DFT results

ZrVAl2 (P4/mmm), on the lattice of TiVAl2
functional: r²SCAN
remark: doubtful
phonon-induced electrical resistivity parallel to the basal plane at 300 K: 16.00 μΩ cm

hexagonal CuAu5 (P-62m), in the unit cell of Au5Ag
functional: GGA-PBEsol
phonon-induced electrical resistivity parallel to the basal plane at 300 K: 4.794 μΩ cm
phonon resistivity ρ_ph parallel to c at T = 300 K: 5.334 μΩ cm
electron-phonon coupling constant λ: 0.284
electronic mean free path at T = 300 K: 18.79 nm

rhombohedral Zr2CSn (R-3m)
functional: r²SCAN
phonon-induced electrical resistivity parallel to the basal plane at 300 K: 20.06 μΩ cm
phonon resistivity ρ_ph parallel to c at T = 300 K: 62.33 μΩ cm
electron-phonon coupling constant λ: 0.551
electronic mean free path at T = 300 K: 5.296 nm

Pt5Pd (P4/mmm)
functional: r²SCAN
phonon-induced electrical resistivity parallel to the basal plane at 300 K: 11.60 μΩ cm
phonon resistivity ρ_ph parallel to c at T = 300 K: 12.82 μΩ cm
electron-phonon coupling constant λ: 0.578
electronic mean free path at T = 300 K: 5.207 nm

tetragonal Al6CuBa (P4/mmm)
functional: r²SCAN
phonon-induced electrical resistivity parallel to the basal plane at 300 K: 13.93 μΩ cm
phonon resistivity ρ_ph parallel to c at T = 300 K: 36.60 μΩ cm
electron-phonon coupling constant λ: 0.342
electronic mean free path at T = 300 K: 11.86 nm

AlB2-type VB2 (P6/mmm)
functional: GGA-PBEsol
phonon-induced electrical resistivity parallel to the basal plane at 300 K: 8.194 μΩ cm
phonon resistivity ρ_ph parallel to c at T = 300 K: 6.163 μΩ cm
electron-phonon coupling constant λ: 0.299
electronic mean free path at T = 300 K: 10.10 nm
observed: resistivity 13 μΩ cm (295 K, handbook value)

NbRhPtPd (I-4m2), on the lattice of NbRhPtCu
functional: GGA-PBEsol
phonon-induced electrical resistivity parallel to the basal plane at 300 K: 17.70 μΩ cm
phonon resistivity ρ_ph parallel to c at T = 300 K: 12.82 μΩ cm
electron-phonon coupling constant λ: 0.270
electronic mean free path at T = 300 K: 8.817 nm

tetragonal Al3Co2Ru (P4/mmm)
functional: GGA-PBEsol
phonon-induced electrical resistivity parallel to the basal plane at 300 K: 6.999 μΩ cm
phonon resistivity ρ_ph parallel to c at T = 300 K: 6.731 μΩ cm
electron-phonon coupling constant λ: 0.147
electronic mean free path at T = 300 K: 30.51 nm

tetragonal SnCuAg2 (P4/mmm), in the unit cell of Pd2CuSn
functional: GGA-PBEsol
phonon-induced electrical resistivity parallel to the basal plane at 300 K: 4.918 μΩ cm
phonon resistivity ρ_ph parallel to c at T = 300 K: 5.045 μΩ cm
electron-phonon coupling constant λ: 0.268
electronic mean free path at T = 300 K: 17.91 nm

hcp Sc
functional: GGA-PBEsol
phonon-induced electrical resistivity parallel to the basal plane at 300 K: 61.78 μΩ cm
phonon resistivity ρ_ph parallel to c at T = 300 K: 23.58 μΩ cm
electron-phonon coupling constant λ: 0.492
electronic mean free path at T = 300 K: 2.345 nm
observed: resistivity 70.9 μΩ cm (in the basal plane, 295 K, handbook value), resistivity 28.7 μΩ cm (α, hcp, along c, 298 K)

hexagonal TaNb4C2N3 (P-6m2)
functional: r²SCAN
phonon-induced electrical resistivity parallel to the basal plane at 300 K: 24.65 μΩ cm
phonon resistivity ρ_ph parallel to c at T = 300 K: 291.1 μΩ cm
electron-phonon coupling constant λ: 0.447
electronic mean free path at T = 300 K: 4.647 nm

rhombohedral Pd2CaSb (R-3m), in the unit cell of SrPd2Sb
functional: GGA-PBEsol
phonon-induced electrical resistivity parallel to the basal plane at 300 K: 19.95 μΩ cm
phonon resistivity ρ_ph parallel to c at T = 300 K: 170.6 μΩ cm
electron-phonon coupling constant λ: 0.591
electronic mean free path at T = 300 K: 5.427 nm

tetragonal Al2ZnPtCa (I4mm)
functional: r²SCAN
phonon-induced electrical resistivity parallel to the basal plane at 300 K: 12.83 μΩ cm
phonon resistivity ρ_ph parallel to c at T = 300 K: 19.00 μΩ cm
electron-phonon coupling constant λ: 0.476
electronic mean free path at T = 300 K: 8.012 nm

trigonal Zn2V3TaC2 (P3m1)
functional: r²SCAN
remark: doubtful
phonon-induced electrical resistivity parallel to the basal plane at 300 K: 109.3 μΩ cm
phonon resistivity ρ_ph parallel to c at T = 300 K: 131.7 μΩ cm
electron-phonon coupling constant λ: 0.663
electronic mean free path at T = 300 K: 4.095 nm

tetragonal AlPtTa (I4mm)
functional: r²SCAN
phonon-induced electrical resistivity parallel to the basal plane at 300 K: 18.76 μΩ cm
phonon resistivity ρ_ph parallel to c at T = 300 K: 14.62 μΩ cm
electron-phonon coupling constant λ: 0.247
electronic mean free path at T = 300 K: 17.46 nm

tetragonal CuPt (P4mm)
functional: GGA-PBEsol
phonon-induced electrical resistivity parallel to the basal plane at 300 K: 6.270 μΩ cm
phonon resistivity ρ_ph parallel to c at T = 300 K: 9.667 μΩ cm
electron-phonon coupling constant λ: 0.342
electronic mean free path at T = 300 K: 14.12 nm

LaAgZnAl2 (I-4m2)
functional: r²SCAN
phonon-induced electrical resistivity parallel to the basal plane at 300 K: 16.14 μΩ cm
phonon resistivity ρ_ph parallel to c at T = 300 K: 13.74 μΩ cm
electron-phonon coupling constant λ: 0.360
electronic mean free path at T = 300 K: 9.672 nm

rhombohedral ZnPdSrBa (R3m), in the unit cell of BaSrPdAl
functional: GGA-PBEsol
phonon-induced electrical resistivity parallel to the basal plane at 300 K: 31.39 μΩ cm
phonon resistivity ρ_ph parallel to c at T = 300 K: 28.86 μΩ cm
electron-phonon coupling constant λ: 0.170
electronic mean free path at T = 300 K: 11.94 nm

hexagonal Ru3W (P63/mmc)
functional: r²SCAN
phonon-induced electrical resistivity parallel to the basal plane at 300 K: 37.08 μΩ cm
phonon resistivity ρ_ph parallel to c at T = 300 K: 19.41 μΩ cm
electron-phonon coupling constant λ: 0.885
electronic mean free path at T = 300 K: 3.338 nm

hexagonal Al2Ti3Zr3Si (P-62m), in the unit cell of Zr3Ti3Sn2Si
functional: r²SCAN
phonon-induced electrical resistivity parallel to the basal plane at 300 K: 166.7 μΩ cm
phonon resistivity ρ_ph parallel to c at T = 300 K: 61.40 μΩ cm
electron-phonon coupling constant λ: 0.659
electronic mean free path at T = 300 K: 1.903 nm

TiGeAs (P4/nmm)
functional: r²SCAN
phonon-induced electrical resistivity parallel to the basal plane at 300 K: 16.98 μΩ cm
phonon resistivity ρ_ph parallel to c at T = 300 K: 105.9 μΩ cm
electron-phonon coupling constant λ: 0.506
electronic mean free path at T = 300 K: 7.538 nm

hexagonal MoAs (P-6m2), [0001] axis strained uniaxially by -2%
functional: GGA-PBEsol
phonon-induced electrical resistivity parallel to the basal plane at 300 K: 14.57 μΩ cm
phonon resistivity ρ_ph parallel to c at T = 300 K: 10.62 μΩ cm
electron-phonon coupling constant λ: 0.245
electronic mean free path at T = 300 K: 9.477 nm

hexagonal Hf2Se (P63/mmc)
functional: GGA-PBEsol
phonon-induced electrical resistivity parallel to the basal plane at 300 K: 43.11 μΩ cm
phonon resistivity ρ_ph parallel to c at T = 300 K: 130.5 μΩ cm
electron-phonon coupling constant λ: 0.264
electronic mean free path at T = 300 K: 5.246 nm

AuAgCu (I4mm)
functional: r²SCAN
phonon-induced electrical resistivity parallel to the basal plane at 300 K: 3.076 μΩ cm
phonon resistivity ρ_ph parallel to c at T = 300 K: 3.796 μΩ cm
electron-phonon coupling constant λ: 0.211
electronic mean free path at T = 300 K: 27.07 nm